Computed values

Crystal, Symmetry, Case, lab value, Functional, K0 [GPa]
NbS2 (niobium disulfide), "Pa-3, No. 205", -, "NbS2 (3-layer polytype, R3m): bulk modulus = 57 GPa (powder X-ray diffraction in a diamond anvil cell to 14 GPa)", DFT-LDA, 138
BaNbO3, "Pm-3m, No. 221", at a pressure of 12 GPa, -, GGA-PBEsol, 240
NaNbS2, "P-6m2, No. 187", -, -, PET-OMat-S (machine-learned potential), 78
B2 MgLa, -, -, -, BLYP, 30
TaZrSTe3, "P3m1, No. 156", -, -, rev-vdW-DF2, 35
AgCu7, "R-3m, No. 166", -, -, SevenNet-l3i5 (machine-learned potential), 134
Ti3Ir2PdGaAl2, "Amm2, No. 38", -, -, PET-MAD-S 1.6 (machine-learned potential), 162
Nb4CrOsB4, "P4/m, No. 83", -, -, PET-OMat-S (machine-learned potential), 262
MgSn2Se3, "C2/m, No. 12", atomic ordering with C2/m symmetry, -, MACE-MPA-0 (machine-learned potential), 50
Rb2SCl4Br2, I4/mmm, -, -, HSE, 11
Mg2CoAl, "P63/mmc, No. 194", -, -, GGA-PBEsol, 77
ordered In0.8Ga0.2N, "I4/m, No. 87", -, -, GFN1-xTB (tight binding), 118
Ga2Al2P3Sb, "R3m, No. 160", -, -, r²SCAN, 76
TlPb2F5, "I4/mmm, No. 139", lattice parameters set to CsPb2F5 values, -, rev-vdW-DF2, 23
InAl2C, "P63/mmc, No. 194", -, -, GGA-PBEsol, 107
MgGeAl2In2O8, "Cm, No. 8", -, -, MACE-MPA-0 (machine-learned potential), 129